Calculated properties

When tetragonal Mg2PtAg (space group P4/mmm) is calculated with HSE (remark: doubtful), the N(E) within ~0.2 eV of EF is 0.278 states/eV per atom.
When tetragonal Zr2CuSn (space group P4/mmm) is calculated with GGA-PBEsol (remark: without LO-TO splitting), the highest Γ-point phonon frequency is 244 1/cm.
We ran vdW-DF3-opt2 on HfSnO4 (space group I-4m2) (-0.8% biaxial strain in the (110) plane) and found that its cell volume per atom is 14.0 A^3/atom.
When HfNbMo2 (space group Fm-3m) is calculated with HSE (remark: doubtful: it includes the strain energy of another functional's geometry), the ΔEf is 0.02 eV/atom.
When Ag2CaGeCl6 (space group R3) is calculated with GGA-PBEsol, the bulk modulus K is 41 GPa.
When cubic CsAlH4 (space group F-43m) is calculated with GGA-PBEsol, the Voigt-Reuss-Hill Poisson ratio ν_VRH is 0.235, the isotropic aggregate VP is 2.666 km/s, the shear sound speed (polycrystalline) is 1.570 km/s and the Debye temperature ΘD from the average sound velocity is 191.5 K.
We ran r²SCAN on Si (space group Ia-3) (at 2 GPa) (remark: doubtful: two programs disagree under PBEsol) and found that its mean linear expansion coefficient α at room temperature is 2.084 ppm/°C. In the lab, Si (Fd-3m) at ambient pressure shows a linear thermal expansion coefficient of 2.6 10⁻⁶/K (300 K).
When monoclinic Li2YBiTe4 (space group P2/m) is calculated with r²SCAN, the calculated Eg is 1.62 eV.
We ran PET-MAD-S 1.6 (machine-learned potential) on tetragonal Fr2AgSbBr2Cl4 (space group I4/mmm) and found that its ΔEf is -1.46 eV/atom.
When orthorhombic Mn6AlGa2Si3 (space group Immm) is calculated with MACE-MPA-0 (machine-learned potential), the Voigt–Reuss–Hill shear modulus is 61.22 GPa, the E_VRH is 158.2 GPa, the ω_max(Γ) of the simulation cell is 296.0 1/cm, the Voigt-Reuss-Hill Poisson ratio ν_VRH is 0.292, the isotropic aggregate VP is 5.721 km/s and the shear sound speed (polycrystalline) is 3.099 km/s.
We ran SCAN+rVV10 on tetragonal NbCoGa2 (space group P4/mmm) (-3% [100] uniaxial strain, lateral dimensions fixed) and found that its N(E) within ~0.2 eV of EF is 0.380 states/eV per atom, its average Fermi velocity is 5.044 10⁵ m/s, its spin polarization ratio near the Fermi energy is -1.53 % and its maximum atom-resolved spin moment is 0.813 Bohr magnetons.
When monoclinic ordered CuInS0.5Te1.5 (space group C2) is calculated with r²SCAN (remark: without LO-TO splitting), the highest Γ-point phonon frequency is 276 1/cm.
When triclinic Hf3Se2S3Te (space group P1) is calculated with rev-vdW-DF2, the calculated Eg is 0.48 eV.
When monoclinic Y4BNS2 (space group P2/m) is calculated with DFT-LDA, the N(E) within ~0.2 eV of EF is 0.224 states/eV per atom.
We ran r²SCAN on Rb2Li2SnO4 (space group C2/m) and found that its ΔEf is -1.83 eV/atom.
We ran r²SCAN on tetragonal Hf2NbRu2Cu (space group P4mm) and found that its cell volume per atom is 16.3 A^3/atom.